Q: What does r2SCAN give for NaBaTiBiO6 [F-43m]?
A: The volume is 13.3 Å³/atom.

Q: What does PET-OMAD-S (machine-learned potential) give for hcp Ru [#194] (at 16 GPa)?
A: The volume is 12.7 Å³/atom.
In the lab, Ru (P63/mmc) at ambient pressure shows a volume of 13.55 Å³/atom (diffraction).

Q: What does PET-OMat-S (machine-learned potential) give for TiMoHf$_2$ [#225]?
A: The volume is 19.0 Å³/atom.

Q: What does PBE give for Ta$_2$CrC$_3$ [#71] (+2% biaxial strain in the (001) plane)?
A: The net moment is 0.37 μB/atom.

Q: What does PBEsol give for InScBN3 [Cm]?
A: The mean electron mass is 0.36 m_e.

Q: What does rev-vdW-DF2 give for Ge$_2$Y$_2$Te$_5$ [#164]?
A: The volume is 30.9 Å³/atom.

Task: estimate the PBE result for a sheet of Sb$_2$SeTe$_2$ (+3% uniaxial strain along a shortest lattice vector, other dimensions held).
Answer: electron affinity 4.66 eV

Task: estimate the PBEsol result for γ-TiCu (at 6 GPa).
Answer: density of states within about 0.2 eV of the Fermi level 0.577 states/eV per atom and mean Fermi velocity 4.083 10⁵ m/s

Q: What does vdW-DF-C09 give for δ-GaSe?
A: The energy of formation is -0.59 eV/atom.
Measurements on GaSe (P-6m2) find a formation enthalpy of -159 kJ/mol, or -0.824 eV/atom (298 K).

Q: What does LDA give for Fe$_4$RhCo$_3$ [#123] (-1.2% biaxial strain in the (001) plane)?
A: The net moment is 2.12 μB/atom.

Task: estimate the rSCAN result for Pb$_4$P [#139].
Answer: density of states within about 0.2 eV of the Fermi level 0.407 states/eV per atom

Q: What does PBE give for CaLaTi$_2$O$_6$ [#225]?
A: The energy of formation is -3.15 eV/atom.

Task: estimate the PET-OMAD-S+D3(BJ) (machine-learned potential) result for In$_2$GaAsSb$_2$ [#44] (+0.75% uniaxial strain along [010]).
Answer: volume 29.3 Å³/atom

Q: What does LDA give for zinc-blende BeO?
A: The energy of formation is -3.04 eV/atom.
Experimentally, BeO (P63mc) has a formation enthalpy of -610.9 kJ/mol (298 K).

Q: What does PBE give for W2Ni [Fm-3m]?
A: The energy of formation is 0.79 eV/atom.

Q: What does optB88-vdW give for Cd4ZnTe5 [Imm2] (-4.5% biaxial strain in the (001) plane, other dimensions held)?
A: The mean electron mass is 0.07 m_e.

Task: estimate the PBE result for Zn$_3$STe$_2$ [#21] (+2.4% biaxial strain in the (001) plane).
Answer: hole mass (harmonic mean over directions) 0.218 m_e, energy relative to the unstrained cell 5.695 meV/atom and mean in-plane stress, positive in tension 1.380 GPa

Task: estimate the PET-MAD-S 1.6 (machine-learned potential) result for Au$_2$PdIn [#123].
Answer: elastic constant C44 22.76 GPa, Poisson's ratio (Hill average) 0.414, longitudinal speed of sound in a polycrystal 3.162 km/s, transverse speed of sound in a polycrystal 1.212 km/s and elastic Debye temperature 157.5 K

Task: estimate the revPBE result for Ge$_2$ZrTiO$_6$ [#107].
Answer: theoretical smallest direct gap 2.878 eV

Task: estimate the PBEsol result for Si$_8$C$_7$Ge [#6] (+2% biaxial strain in the (100) plane, other dimensions held).
Answer: mean distance to the nearest neighbour 1.936 Å, shortest distance from C to its first shell of neighbours 1.870 Å and longest distance from C to its first shell of neighbours 2.075 Å

Task: estimate the PET-OMAD-S (machine-learned potential) result for In4NAs3 [R3m] (-2.4% biaxial strain in the (10-10) plane).
Answer: volume 24.2 Å³/atom

Q: What does PBE give for tetragonal Nb$_5$Ge$_3$ (+1% biaxial strain in the (001) plane)?
A: The density of states within about 0.4 eV of the Fermi level is 0.460 states/eV per atom, the energy relative to the unstrained cell is 3.544 meV/atom and the mean in-plane stress, positive in tension is 3.327 GPa.

Task: estimate the PET-OMAD-S (machine-learned potential) result for Pb$_6$CdZnSe$_8$ [#10].
Answer: volume 26.2 Å³/atom

Task: estimate the PBE result for Sc$_2$InAl$_3$N$_6$ [#12].
Answer: lattice constant a 9.773 Å, lattice constant b 4.382 Å, lattice constant c 6.191 Å, density 4.876 g/cm³, mean distance to the nearest neighbour 2.145 Å and β of the conventional cell 108.2 °

Q: What does GW (G0W0 from PBE) give for Li$_2$AgAlN$_2$ [#31] (at 12 GPa) (remark: doubtful: the step to a band edge, which was taken from another method's bands, may not hold here)?
A: The theoretical smallest direct gap is 0.837 eV.

Task: estimate the PW91 result for a sheet of PbO (+1% biaxial strain in its plane).
Answer: ionization energy 4.87 eV

Task: estimate the PBEsol result for KLi$_3$GeO$_4$ [#2] (-1% biaxial strain in the (001) plane).
Answer: energy relative to the unstrained cell 1.199 meV/atom and mean in-plane stress, positive in tension -1.342 GPa

Q: What does PET-MAD-S 1.6 (machine-learned potential) give for GaY$_5$N$_6$ [#8] (remark: without LO-TO splitting)?
A: The top optical phonon is 619 cm-1.

Task: estimate the WC result for Mn$_4$GaAlB$_4$ [#12] (remark: doubtful: it includes the strain energy of another functional's geometry).
Answer: energy of formation -0.41 eV/atom

Q: What does PBE+U give for Na$_8$MnO$_6$ [#185]?
A: The largest spin moment on one atom is 2.960 μB.

Q: What does GFN1-xTB (tight binding) give for ordered Ga$_{0.5}$Al$_{0.5}$As [#156]?
A: The volume is 22.8 Å³/atom.

Q: What does PBE give for ZrWMo2N4 [P-3m1] (-2.4% biaxial strain in the (0001) plane)?
A: The volume is 10.2 Å³/atom.